## Ga4PAsSb2 (space group Amm2), under an applied pressure of 1 GPa
HSE results
computed energy gap: 0.78 eV

## Sc2Se2Te (space group Immm), +1% biaxial strain in the (001) plane
r²SCAN results
computed energy gap: 1.09 eV

## La3Zn2Ga2 (space group C2/m)
HSE results
computed energy gap: 0.00 eV

## Cu2SiSe3 (space group Cm)
AM05 results
computed energy gap: 0.00 eV

## Co3Au3Ag2 (space group Pm), on the lattice of Co3Au3In2
PBEsol+DMFT results
computed energy gap: 0.00 eV

## Al4ZrGeSe10 (space group Amm2)
DFT-LDA results
computed energy gap: 0.00 eV

## barium orthovanadate (space group R-3m), uniaxial strain ∥ [1-100]: -1%
HSE results
computed energy gap: 5.33 eV
experiment: unstrained Ba3V2O8 (R-3m): band gap = 3.8 eV (powder, diffuse reflectance)

## Hf4FeGa (space group P4/mcc)
GGA-PBEsol results
computed energy gap: 0.00 eV

## CaCdCu4O6 (space group Pmm2), under biaxial strain of +1% in the (001) plane, other dimensions fixed
PBEsol+DMFT results
computed energy gap: 1.92 eV

## Pt5NiSnSi2 (space group I-4m2)
r²SCAN results
computed energy gap: 0.00 eV

## Ba4Zr3TiO12 (space group P4/mmm), under an applied pressure of 2 GPa
r²SCAN+rVV10 results
computed energy gap: 2.23 eV

## TaPd2In (space group P4/mmm)
r²SCAN+SOC results
computed energy gap: 0.00 eV

## WRu4NiAl2 (space group R-3m), under biaxial strain of -1.2% in the (10-10) plane
HSE results
computed energy gap: 0.00 eV

## ScTi2AlO6 (space group R3), fixed ScTi2VO6 cell
PBEsol+DMFT results
computed energy gap: 0.27 eV

## Cr2CoGe (space group F-43m)
TASK results
computed energy gap: 0.00 eV

## CdHgZn2S4 (space group Pm), fixed CdHgZn2Se4 cell
evGW@r²SCAN results
computed energy gap: 1.81 eV

## Ti2Nb4Ni9 (space group P-1)
HSE12s results
computed energy gap: 0.00 eV

## SrB2S4 (space group I4/m)
PBEsol+D3 results
computed energy gap: 2.51 eV

## HfTiNi2Si2 (space group Amm2), under biaxial strain of +1.5% in the (001) plane
GGA-PBEsol results
computed energy gap: 0.00 eV

## Ge4RuP4 (space group P1), -1.5% uniaxial strain along [100]
WC results
computed energy gap: 1.01 eV

## orthorhombic I (space group Cmce)
OFR2 results
computed energy gap: 0.88 eV
experiment: band gap = 1.3 eV

## CdGa4As4Se (space group R3m)
HSE results
computed energy gap: 1.17 eV

## ScCu3P2 (space group P-3m1)
HSE results
computed energy gap: 0.00 eV

## Nb2Co8NiTi (space group P3m1)
GGA-PBEsol results
computed energy gap: 0.00 eV

## GdCdAsO (space group P4/nmm)
v2-sregTM results
computed energy gap: 1.10 eV

## LiZrCoSi (space group P-43m)
HSE03 results
computed energy gap: 0.00 eV

## CaLaFe4Pb4 (space group P4/mmm)
HSE results
computed energy gap: 0.00 eV

## Cd2Be4Se3Te3 (space group P3m1), +2.4% biaxial strain in the (0001) plane, other dimensions held
GGA-PBEsol results
computed energy gap: 0.60 eV

## C6H8I2N2Ni (space group P2/c)
M06-2X results
computed energy gap: 6.26 eV

## Mo2Cu3Ni3 (space group P-6m2)
mBEEF results
computed energy gap: 0.00 eV

## LiNbFeSn (space group F-43m), under biaxial strain of +0.5% in the (001) plane
r²SCAN results
computed energy gap: 0.82 eV

## CoTeCl (space group C2/m)
DD-RSH-CAM results
computed energy gap: 1.77 eV